Simulation summary

Q: What does DFT (LDA) give for Ir on the Te site (Ir_Te) in beta-TeO3 (site fraction 1/8) (remark: doubtful)?
A: The calculated widest DOS gap near the Fermi level E_F is 0.619 eV.
As measured, undoped TeO3 (R-3c) has a band gap of 3.1 eV (reanalysis of a published diffuse reflectance spectrum).

Task: estimate the DFT (r2SCAN) result for P on the B site (P_B) (next to 1 B and 2 C) in YB2C (Pbam) (site fraction 1/16).
Answer: density of states within about 0.4 eV of the Fermi energy 0.211 states/eV per atom

Q: What does v2-sregTM give for rhombohedral perovskite CuLaO3?
A: The density of states within about 0.4 eV of the Fermi energy is 0.259 states/eV per atom.

Task: estimate the r²SCAN+rVV10 result for Bi on the Te site (Bi_Te) (next to 1 Hg and 3 Zn) in Zn3HgSeTe3 (P3m1) (site fraction 1/12).
Answer: substitutional energy 1.66 eV

Task: estimate the DFT (PBEsol) result for the (010) surface of HgCd2SeTe2 (Cm) (film 6.8 angstroms in thickness).
Answer: E_surf 0.27 J m-2

Q: What does SCAN+rVV10 give for a neutral Ti-on-Ge antisite in HfTiGe (P4/nmm) (24-atom cell, from the pure elements) (remark: doubtful: it includes the strain energy of another functional's geometry)?
A: The defect formation energy is 3.51 eV.

Q: What does hybrid DFT (HSE06) give for AlMo2WN4 (P3m1)?
A: The calculated E_gap is 0.00 eV.

Q: What does DFT (PBEsol) give for Pt3TiSi6 (P3m1)?
A: The incompressibility is 159 GPa.

Q: What does DFT (LDA) give for a neutral Al antisite on the Ru site (Al_Ru) (site 2 of 2) in Al3CoRu2 (P4/nmm) (supercell size: 24 atoms)?
A: The density of states within about 0.4 eV of the Fermi energy is 0.407 states/eV per atom.

Task: estimate the HSE12s+SOC result for a (10-10) film of Y3PtIn3Sn2 (about 13 Å thick (on the ordered crystal's own axes), with Ge for the outermost Sn).
Answer: calculated E_gap 0.00 eV

Q: What does HSEsol give for GaPt3Fe (C2/c)?
A: The magnetic moment is 0.84 μB per atom.

Q: What does DFT (PBEsol) give for a neutral Mn antisite on the Sb site (Mn_Sb) in SnMnSb2O8 (Cmmm) (supercell size: 24 atoms) (remark: not the ground state)?
A: The density of states within about 0.4 eV of the Fermi energy is 0.197 states/eV per atom, the spin polarisation of the electronic states near the Fermi level is 55.15 %, the total magnetic moment per cell is 11.69 μ_B and the largest atomic spin magnetic moment is 3.651 μ_B.

Task: estimate the DFT (PBEsol) result for La4Mg5Ca (P4/mmm).
Answer: density of states within about 0.2 eV of the Fermi energy 0.959 states/eV per atom, polycrystalline shear modulus in the Voigt-Reuss-Hill approximation 20.64 GPa, aggregate Young's modulus Y (VRH) 51.40 GPa, C11 45.35 GPa, C12 30.14 GPa and C13 26.16 GPa

Q: What does hybrid DFT (HSE06) give for a neutral P antisite on the S site (P_S) (site 3 of 3) in a sheet of AgP2VS6 (supercell size: 20 atoms) (remark: not the ground state)?
A: The total magnetic moment per cell is 2.999 μ_B and the largest atomic spin magnetic moment is 1.620 μ_B.

Q: What does hybrid DFT (HSE06) give for Rh substituting for Ca in CaF2 (Fm-3m) (1 in 8) (remark: doubtful)?
A: The calculated widest DOS gap near the Fermi level E_F is 4.403 eV.
As measured, undoped CaF2 (Fm-3m) has a band gap of 11.8 eV.

Task: estimate the hybrid DFT (HSE06) result for the (110) surface of MgCd4O5 (I4/mmm) (9.3 Å film).
Answer: calculated E_gap 1.29 eV

Task: estimate the AM05+U result for Ni on the Ta site (Ni_Ta) (site 1 of 2) in beta-TaBiO4 (site fraction 1/4).
Answer: total magnetic moment per cell 2.987 μ_B and largest atomic spin magnetic moment 2.061 μ_B

Task: estimate the HISS result for VZr2Se6 (R-3).
Answer: largest atomic spin magnetic moment 1.215 μ_B

Task: estimate the hybrid DFT (HSE06) result for the (101) surface of GaNb4Sb2 (I4/mcm) (film 6.7 angstroms in thickness).
Answer: calculated E_gap 0.00 eV

Q: What does MS-PBEl give for F on the N site (F_N) in PtN2 (Pa-3) (site fraction 1/16) (remark: doubtful: the moment doesn't fit the electron count, so bands are partly filled on this k-mesh)?
A: The total magnetic moment per cell is 1.123 μ_B and the largest atomic spin magnetic moment is 0.581 μ_B.

Q: What does DFT (PBEsol) give for Hf on the Yb site (Hf_Yb) (3-fold site) in CdCu2Yb5 (Fmmm) (site fraction 1/20) (remark: doubtful)?
A: The density of states within about 0.4 eV of the Fermi energy is 4.843 states/eV per atom.

Q: What does r²SCAN+rVV10 give for Al4PtCo3 (R3)?
A: The density of states within about 0.4 eV of the Fermi energy is 0.591 states/eV per atom, the spin polarisation of the electronic states near the Fermi level is -33.20 %, the largest atomic spin magnetic moment is 0.967 μ_B and the E_mix (ref. PtAl and CoAl, both P213) is -18.32 meV/atom.

Task: estimate the r²SCAN+rVV10 result for a neutral Ti antisite on the Bi site (Ti_Bi) in Bi2CuTi4 (C2/c) (supercell size: 28 atoms).
Answer: density of states within about 0.4 eV of the Fermi energy 1.157 states/eV per atom

Task: estimate the SevenNet-l3i5 (machine-learned potential) result for Sn2Ti6O (P-3m1).
Answer: incompressibility 119 GPa

Q: What does DFT (r2SCAN) give for a neutral missing Hf atom (v_Hf) (site 1 of 4) in NbHf4CN4 (R3m) (supercell size: 30 atoms)?
A: The density of states within about 0.4 eV of the Fermi energy is 0.234 states/eV per atom.

Task: estimate the hybrid DFT (HSE06) result for Sn2Pd6Sc (P-62m).
Answer: density of states within about 0.2 eV of the Fermi energy 0.200 states/eV per atom

Task: estimate the PET-OMat-S (machine-learned potential) result for neutral H in an interstitial position (H_i) in Al5Ta4 (I4/mmm) (27-atom supercell, Ta-rich conditions).
Answer: defect formation energy 0.18 eV

Q: What does MS-PBEl give for the (001) surface of MgCa2O3 (Immm) (film 9.8 angstroms in thickness)?
A: The E_vac − E_CBM is 0.99 eV.

Q: What does DFT (LDA) give for AsS (C2/m)?
A: The density of states within about 0.4 eV of the Fermi energy is 0.143 states/eV per atom.

Q: What does DFT (r2SCAN) give for a neutral missing Lu atom (v_Lu) in MoLuRa2O6 (Fm-3m) (40 atoms per supercell, pure elements as reference)?
A: The defect formation energy is 5.13 eV.

Task: estimate the PET-OMat-S (machine-learned potential) result for Ca2MgNi2 (Immm).
Answer: incompressibility 50 GPa

Task: estimate the HISS result for the (11-20) surface of In3GaTe4 (R-3m) (6.4 Å film).
Answer: electron work function 4.37 eV